Simulation summary

PET-MAD-S 1.6+D3(BJ) (machine-learned potential) run on Ca2Ge (Pnma), -0.5% biaxial strain in the (001) plane finished: ΔE vs. the undeformed cell = 0.295 meV/atom, average in-plane stress (σxx + σyy)/2 (tensile > 0) = -0.354 GPa
PET-MAD-S 1.6 (machine-learned potential) run on PtSnO₂ (R-3m, rhombohedral) (remark: without LO-TO splitting) finished: highest-frequency Γ mode without LO–TO splitting = 483 1/cm
GGA-PBEsol run on ordered Sn₀.₅Si₀.₅O₂ (Cmmm, orthorhombic) finished: calculated band-gap energy = 2.14 eV
HSE run on double perovskite cesium silver indium bromide (Fm-3m, cubic) finished: calculated band-gap energy = 1.36 eV; vs experiment: optical gap 2.36 eV (powder, diffuse reflectance)
PET-OMat-S (machine-learned potential) run on CoPd₂Ni (P2/m, monoclinic) finished: polycrystalline shear modulus in the Voigt-Reuss-Hill approximation = 74.05 GPa, isotropic Young's modulus in the Voigt–Reuss–Hill (VRH) scheme = 193.2 GPa, VRH Poisson's ratio = 0.305, polycrystalline longitudinal sound velocity = 5.059 km/s, vt (polycrystal) = 2.680 km/s, ΘD (elastic) = 376.3 K
PBE+SOC run on CuSn (R-3m, rhombohedral) finished: N(E) within ~0.2 eV of EF = 0.352 states/eV per atom, mean Fermi speed = 11.89 10⁵ m/s
r²SCAN run on Au (Fm-3m) finished: elastic stiffness constant C44 = 26.34 GPa, VRH Poisson's ratio = 0.443, polycrystalline longitudinal sound velocity = 3.108 km/s, vt (polycrystal) = 0.998 km/s, ΘD (elastic) = 130.2 K; vs experiment: C44 42 GPa (fcc), Poisson's ratio 0.424 (fcc (A1)), longitudinal speed of sound 3200 m/s (298 K, approximate typical value), transverse speed of sound 1.18 km/s, Debye temperature 165 K (low-temperature value)
TPSS run on WMoO6 (P4/n), +1.5% biaxial strain in the (001) plane finished: ΔE vs. the undeformed cell = 1.245 meV/atom, average in-plane stress (σxx + σyy)/2 (tensile > 0) = 2.677 GPa